We ran GGA-PBEsol on Cu₅P₂ [Ibam] and found that its calculated electronic band gap is 0.0 eV.
We ran MACE-MPA-0 (machine-learned potential) on Bi₂GeO₅ [Cmc2₁] and found that its cell volume per atom is 15 Å³ per atom. Measurements on it find a volume of 14.46 Å³/atom (diffraction).
When the (100) surface of Mg2Cd3Se2Te3 [I-4m2] (4.5 Å film) is calculated with r2SCAN+D4, the electron affinity χ is 3.6 eV.
When the CsLiZrF₆(112̄0) surface [P312] (film 8.2 angstroms in thickness) is calculated with HSE, the calculated direct band gap is 6.478 eV.